Simulation summary

Within the RPA on the volume (on PBEsol's orbitals), NaLi6NbO6 (R-3m) is found to have a volume in the random-phase approximation of 9.80 Å³ per atom.
lithium orthoantimonate (C2/c) was studied in the RPA on the volume (on PBEsol's orbitals), where its volume in the random-phase approximation equals 9.55 Å³ per atom. As measured, Li3SbO4 (P2/c) has a volume of 9.49 Å³/atom (293 K, diffraction).
Within the RPA on the volume (on PBEsol's orbitals), wurtzite-derived Mg2SbN3 is found to have a volume in the random-phase approximation of 13.55 Å³ per atom.
Within the RPA on the volume (on PBEsol's orbitals), CaB2C2 (I4/mcm) is found to have a volume in the random-phase approximation of 10.61 Å³ per atom.
Na2SnTeO6 (P21/c) was studied in the RPA on the volume (on PBEsol's orbitals), where its volume in the random-phase approximation equals 11.39 Å³ per atom. Measurements on Na2SnTeO6 (P21/c) find a volume of 11.35 Å³/atom (diffraction).
sodium orthothioborate (C2/c) was studied in the RPA on the volume (on PBEsol's orbitals), where its volume in the random-phase approximation equals 20.40 Å³ per atom. Measurements on it find a volume of 20.90 Å³/atom (diffraction).
MgMoN2 (P63/mmc) was studied in the RPA on the volume (on PBEsol's orbitals), where its volume in the random-phase approximation equals 9.70 Å³ per atom. As measured, it has a volume of 9.68 Å³/atom (298 K, diffraction).
Within the RPA on the volume (on PBEsol's orbitals), Mg3TeSe2 (Imm2) is found to have a volume in the random-phase approximation of 28.31 Å³ per atom.
Within the RPA on the volume (on PBEsol's orbitals), FrCsSe2 (Imm2) is found to have a volume in the random-phase approximation of 48.88 Å³ per atom.
Within the RPA on the volume (on PBEsol's orbitals), Fr2IBr5 (R-3m) is found to have a volume in the random-phase approximation of 38.60 Å³ per atom.
Li2SiSe3 (Cmc21) was studied in the RPA on the volume (on PBEsol's orbitals), where its volume in the random-phase approximation equals 22.72 Å³ per atom.
Within the RPA on the volume (on PBEsol's orbitals), Na2SbBr5 (C2) is found to have a volume in the random-phase approximation of 31.72 Å³ per atom.
LiCaBi (Pnma) was studied in the RPA on the volume (on PBEsol's orbitals), where its volume in the random-phase approximation equals 25.60 Å³ per atom.
Within the RPA on the volume (on PBEsol's orbitals), NaBTeO5 (C2) is found to have a volume in the random-phase approximation of 10.00 Å³ per atom.
Mg3PoSe2 (Cmc21) was studied in the RPA on the volume (on PBEsol's orbitals), where its volume in the random-phase approximation equals 28.95 Å³ per atom.
NaRhGeO4 (Pmc21) was studied in the RPA on the volume (on PBEsol's orbitals), where its volume in the random-phase approximation equals 10.08 Å³ per atom.
Within the RPA on the volume (on PBEsol's orbitals), Cs2TeAt6 (Fm-3m) is found to have a volume in the random-phase approximation of 47.00 Å³ per atom.
Li3SiBO5 (P21) was studied in the RPA on the volume (on PBEsol's orbitals), where its volume in the random-phase approximation equals 8.59 Å³ per atom.
Within the RPA on the volume (on PBEsol's orbitals), lithium metagermanate (Cmc21) is found to have a volume in the random-phase approximation of 10.63 Å³ per atom. Experimentally, Li2GeO3 (Cmc21) has a volume of 10.66 Å³/atom (diffraction).
FrAgAt2 (P4/nmm) was studied in the RPA on the volume (on PBEsol's orbitals), where its volume in the random-phase approximation equals 44.93 Å³ per atom.
RbRa2SbBr2 (P-3m1) was studied in the RPA on the volume (on PBEsol's orbitals), where its volume in the random-phase approximation equals 43.69 Å³ per atom.
RaIn2Po4 (P4/nbm) was studied in the RPA on the volume (on PBEsol's orbitals), where its volume in the random-phase approximation equals 40.83 Å³ per atom.
Within the RPA on the volume (on PBEsol's orbitals), Na6Ge2O7 (C2) is found to have a volume in the random-phase approximation of 13.73 Å³ per atom.
Within the RPA on the volume (on PBEsol's orbitals), Cu3ScS3 (P-31m) is found to have a volume in the random-phase approximation of 16.24 Å³ per atom.
Ba2BiI (R-3m) was studied in the RPA on the volume (on PBEsol's orbitals), where its volume in the random-phase approximation equals 45.72 Å³ per atom.
Within the RPA on the volume (on PBEsol's orbitals), Mg2NCl (P3m1) is found to have a volume in the random-phase approximation of 14.20 Å³ per atom.
Within the RPA on the volume (on PBEsol's orbitals), rubidium dichloroiodide (R-3m) is found to have a volume in the random-phase approximation of 32.56 Å³ per atom.
CsCl-type cesium iodide was studied in the RPA on the volume (on PBE's orbitals), where its volume in the random-phase approximation equals 46.54 Å³ per atom. In the lab, it shows a volume of 47.62 Å³/atom (diffraction).
FrCsTe (P-62m) was studied in the RPA on the volume (on PBEsol's orbitals), where its volume in the random-phase approximation equals 52.26 Å³ per atom.
Fr2CdSnPo4 (I-42m) was studied in the RPA on the volume (on PBEsol's orbitals), where its volume in the random-phase approximation equals 42.15 Å³ per atom.
Cs5I4Br (R-3m) was studied in the RPA on the volume (on PBEsol's orbitals), where its volume in the random-phase approximation equals 45.31 Å³ per atom.
Within the RPA on the volume (on PBEsol's orbitals), barium disulfide (C2/c) is found to have a volume in the random-phase approximation of 29.15 Å³ per atom. Experimentally, BaS2 (C2/c) has a volume of 29.04 Å³/atom (diffraction).